DFT results

According to DFT (PBEsol), BeCu₂ZrS₄ (space group Fmm2) has a V/N of 18 Å3/atom. At the DFT (r2SCAN) level, YAgAl (space group P6̄m2) shows a V/N of 22 Å3/atom. According to PET-OMat-S (machine-learned potential), Zr₅Pt₄Au (space group P4/mmm) has a V/N of 19 Å3/atom. According to DFT (r2SCAN), spinel Sc₂CdS₄ has a V/N of 22 Å3/atom. At the DFT (PBEsol) level, tin telluride (SnTe) (space group P6₃/mmc) shows a V/N of 32 Å3/atom. When SnTe (Fm-3m) is measured, the volume is 31.11 Å³/atom (diffraction). At the DFT (r2SCAN) level, VMo₂NbO₈ (space group P2/m) (under biaxial strain of -0.5% in the (100) plane) shows a V/N of 11 Å3/atom. At the MACE-MPA-0 (machine-learned potential) level, TaWRhNi₅ (space group Amm2) shows a V/N of 13 Å3/atom. According to DFT (PBEsol), CuCr₅Se₈ (space group F4̄3m) (under biaxial strain of +2.4% in the (001) plane) has a V/N of 20 Å3/atom. According to DFT (PBEsol), MgGd₂FeO₆ (space group C2/m) (pressurized to 6 GPa) has a V/N of 10 Å3/atom. According to DFT (r2SCAN), Mn₄FeRu₃Ni₄Al₄ (space group P4̄3m) has a V/N of 12 Å3/atom. According to DFT (PBEsol), Sc5Sb4Se (space group I4/m) has a V/N of 23 Å3/atom. According to PET-MAD-S 1.6 (machine-learned potential), Mo2GaC MAX phase (space group P63/mmc) (+0.75% uniaxial strain along [11-20]) has a V/N of 13 Å3/atom. According to GFN1-xTB (tight binding), Ga3AlPAs3 (space group Pmm2) (-1.5% uniaxial strain along [100]) has a V/N of 23 Å3/atom. At the vdW-DF3-opt1 level, Ag₂CuRu₂ (space group I4/mmm) shows a V/N of 15 Å3/atom. At the WC level, Mg2FeO4 (space group Cmmm) (spins parallel) shows a V/N of 10 Å3/atom. At the DFT (PBEsol) level, KAsHf₂O₆ (space group Amm2) (pressurized to 9 GPa) shows a V/N of 13 Å3/atom.